With r2SCAN+rVV10, we obtain for AuNbO2Br4 (space group I4/m) a V/N of 24.2 Å^3/atom.
With r2SCAN meta-GGA, we obtain for SrPdBi (space group P63/mmc) a V/N of 28.9 Å^3/atom.
Calculations on Ba2Mn2CuAs3 (space group P63/mmc) with r2SCAN meta-GGA yield a V/N of 25.1 Å^3/atom.
Calculations on Ti5AlC3H (space group R3m) with r2SCAN+rVV10 yield a V/N of 11.5 Å^3/atom.
With r2SCAN meta-GGA, we obtain for KIO3 (space group I-42m) a V/N of 17.8 Å^3/atom. When KIO3 (P1) is measured, the volume is 17.76 Å³/atom (diffraction).
With DFT (PBE), we obtain for ZrAsS (space group P4/nmm) a V/N of 18.5 Å^3/atom.
With r2SCAN+rVV10, we obtain for Li4TiS3Br2 (space group Imm2) a V/N of 17.7 Å^3/atom.
With r2SCAN meta-GGA, we obtain for Rb2HgO2 (space group I4/mmm) a V/N of 24.4 Å^3/atom. In experiments on it, the volume is 24.20 Å³/atom (diffraction).